DFT results

Compound	Symmetry	Case	expt.	Theory	Remark	Result
MnP-type WP	Pnma	(001) in-plane biaxial strain of +1.5%	-	DFT (PBEsol)	without LO-TO splitting	top zone-centre optical mode 420 cm^-1
NaLi2YP2	P-3m1	on the lattice of NaLi2YAs2	-	DFT (LDA)	-	calculated bandgap 0.44 eV
Sr2BiI	R-3m	-	-	GW (G0W0@r2SCAN)	-	calculated bandgap 1.93 eV
CaAl2Se4	I422	-	-	DFT (LDA)	-	cell volume per atom 23.5 Å³ per atom
ordered Sr0.2Ca0.8O	C2/m	(001) in-plane biaxial strain of +0.8%	-	DFT (r2SCAN)	-	static ε_r 16.1
In4Al2NSb5	Pm	-	-	DFT (r2SCAN)	-	mean nearest-neighbour (NN) distance of antimony for a coordination number of 4 2.761 angstrom
Ca3CuAl3Ge2	P-62m	-	-	DFT (r2SCAN)	-	density of states N(E) averaged over approximately E_F ± 0.2 eV 0.196 states/eV per atom
TaW3Mo3Al	R3	-	-	DFT (r2SCAN)	-	cell volume per atom 16.0 Å³ per atom
Mg2Cd	C2/c	at the lattice parameters of Mg2Rh	-	WC	-	density of states N(E) averaged over approximately E_F ± 0.2 eV 0.290 states/eV per atom
Ta2O5	Cmmm	-	Ta2O5 (Amm2): band gap 4.0 eV (powder, diffuse reflectance)	hybrid DFT (HSE06)	-	calculated direct band gap 4.145 eV
Nb2TiMo	C2/m	-	Nb2TiMo (alloy, Im-3m): electron–phonon coupling constant 0.55 (by McMillan's formula, McMillan formula from Tc and Debye temperature)	DFT (PBEsol)	-	softest optical mode frequency at q = 0 (negative if unstable) 134.9 cm^-1; electron-phonon coupling constant λ 1.005; electron mean free path at 300 K 2.822 nm
ordered Ba0.5Sr0.5PbO2	Cmmm	-	-	mBJ	doubtful	harmonic mean of the directional hole effective masses 0.245 m0
AgSbSn	I4mm	-	-	DFT (LDA)	-	density of states N(E) averaged over approximately E_F ± 0.2 eV 0.419 states/eV per atom
Li2CdSnSe2Te2	C2	at the lattice parameters of Li2CdGeSe2Te2	-	hybrid DFT (HSE06)	-	calculated direct band gap 1.976 eV
CaMgO2	Pmmn	(001) in-plane biaxial strain of +1.6%	-	DFT (r2SCAN)	without LO-TO splitting	top zone-centre optical mode 537 cm^-1
H2HgF4	C2/m	at 6 GPa	-	G0W0+BSE	-	binding energy of the lowest Q = 0 exciton 1.546 eV; refractive index at 589 nm including excitonic effects 1.546
C2FNO	P-1	-	-	DD-RSH-CAM	-	calculated bandgap 10.12 eV
AgAl4	I4/m	-	-	mBEEF	-	calculated bandgap 0.00 eV
Cd2GaBiO6	R3	-	-	PBE0+SOC	-	softest optical mode frequency at q = 0 (negative if unstable) 93.71 cm^-1
CaPtGe	P6_3/mmc	-	-	DFT (LDA)	-	density of states N(E) averaged over approximately E_F ± 0.2 eV 0.561 states/eV per atom
TiV5Sb2	P-4m2	-	-	DFT (PBEsol)	-	softest optical mode frequency at q = 0 (negative if unstable) 101.2 cm^-1
CsCu3S2	C2/m	-	-	hybrid DFT (HSE06)	-	cell volume per atom 20.2 Å³ per atom
Au2AgAl	Cmmm	-	-	DFT (LDA)	-	E_form -0.24 eV atom⁻¹
Mn2Fe2PdNi	P2/m	-	-	hybrid DFT (HSE06)	-	calculated bandgap 0.00 eV
ZrNiCuAl	F-43m	(001) plane strained biaxially by +1.5%, remaining dimensions unchanged	-	rev-vdW-DF2	-	calculated bandgap 0.00 eV
Ba2SrCdS4	P2/m	-	-	MS-B86bl	-	electron effective mass m* 0.27 m0
Na3TaS2Se2	Fmm2	-	-	DFT (PBEsol)	-	electron effective mass m* 1.48 m0
ZnCuAg4	C2/m	-	-	hybrid DFT (HSE06)	-	E_form 0.01 eV atom⁻¹
SrRhNiGa2	I-4m2	-	-	DFT (r2SCAN)	-	ρλ figure of merit for c-axis transport 13.50 10⁻¹⁶ Ω m²
CrZnAl2	I-4m2	-	-	HISS	doubtful: a missing or small moment may come from starting with too little spin, or none	cell volume per atom 13.3 Å³ per atom
MgO	P42/mnm	-	-	optB88-vdW	-	softest optical mode frequency at q = 0 (negative if unstable) 100.5 cm^-1
Pd2AuIn	P4/mmm	-	-	MACE-MPA-0 (machine-learned potential)	-	cell volume per atom 17.2 Å³ per atom